{"compound": "CrB-type AlHf", "system": "at 15 gigapascals", "method": "PET-OMAD-S (machine-learned potential)", "volume [Å³/atom]": 16.6}
{"compound": "rhombohedral Sb", "space_group": "R-3m", "observed": "volume = 29.96 Å³/atom (4 K, diffraction)", "method": "DFT-PBE", "volume [Å³/atom]": 31.8}
{"compound": "B1 TiC", "system": "+0.75% (001) biaxial strain", "observed": "unstrained TiC (Fm-3m): volume = 10.13 Å³/atom (diffraction)", "method": "PET-OMat-S (machine-learned potential)", "volume [Å³/atom]": 10.3}
{"compound": "IrRuO4", "space_group": "Cmmm", "method": "MACE-MPA-0 (machine-learned potential)", "volume [Å³/atom]": 11.0}
{"compound": "AlCuLa2", "space_group": "P4/mmm", "system": "uniaxial strain ε = -1.5% along [001]", "method": "DFT-PBE", "volume [Å³/atom]": 25.9}
{"compound": "Al2S2Se", "space_group": "P-3m1", "method": "PBE+D3(BJ)", "volume [Å³/atom]": 22.0}
{"compound": "InSbSTe2", "space_group": "R3m", "method": "PBE+D3(BJ)", "volume [Å³/atom]": 27.9}
{"compound": "AgCuCl2", "space_group": "P4/mmm", "method": "PET-OMat-S (machine-learned potential)", "volume [Å³/atom]": 19.6}
{"compound": "MgAlCH", "space_group": "P4/mmm", "system": "+1.5% uniaxial strain along [110]", "method": "SevenNet-0 (machine-learned potential)", "volume [Å³/atom]": 9.7}
{"compound": "HfSi", "space_group": "Cmmm", "observed": "HfSi (Pnma): volume = 16.97 Å³/atom (diffraction)", "method": "WC", "volume [Å³/atom]": 17.2}
{"compound": "Co3Ca5Ge4O16", "space_group": "P-1", "method": "PBE+U", "volume [Å³/atom]": 13.6}
{"compound": "Ag3Pt", "space_group": "Pm-3m", "method": "DFT-PBEsol", "volume [Å³/atom]": 16.1}
{"compound": "PdCo", "space_group": "R-3m", "system": "uniaxial strain ε = +1.5% along [0001]", "method": "DFT-PBE", "volume [Å³/atom]": 13.5}
{"compound": "Zr5MgBa4O15", "space_group": "Cmmm", "method": "DFT (r2SCAN)", "volume [Å³/atom]": 14.6}
{"compound": "BiSb3Te6", "space_group": "Cm", "system": "+1% (001) biaxial strain", "method": "PBE+D3(BJ)", "volume [Å³/atom]": 31.5}
{"compound": "VNb2Hf2C5", "space_group": "R3m", "system": "at 4.5 gigapascals", "method": "DFT-PBEsol", "volume [Å³/atom]": 10.8}
{"compound": "CuMgO2", "space_group": "P-6m2", "system": "-1% (0001) biaxial strain", "method": "DFT (LDA)", "volume [Å³/atom]": 10.4}
{"compound": "Fe", "space_group": "Fm-3m", "observed": "Fe (Im-3m): volume = 11.77 Å³/atom (300 K, diffraction)", "method": "DFT (LDA)", "remark": "doubtful", "volume [Å³/atom]": 9.6}
{"compound": "H2SO3", "space_group": "P1", "method": "r²SCAN+D3(BJ)", "volume [Å³/atom]": 10.4}
{"compound": "omega-phase Ti", "system": "at 2 gigapascals", "observed": "Ti (P63/mmc) at ambient pressure: volume = 17.66 Å³/atom (diffraction)", "method": "DFT-PBE", "volume [Å³/atom]": 16.9}
{"compound": "B6N5P", "space_group": "Cm", "method": "DFT-PBE", "volume [Å³/atom]": 6.9}
{"compound": "C15 Rh2Ca", "system": "at 5 gigapascals", "method": "DFT-PBE", "volume [Å³/atom]": 17.4}
{"compound": "PtVS2Se2", "space_group": "P3m1", "method": "PBE+D3(BJ)", "volume [Å³/atom]": 19.2}
{"compound": "K4HF3", "space_group": "P4/mmm", "method": "PBE+D3", "volume [Å³/atom]": 19.9}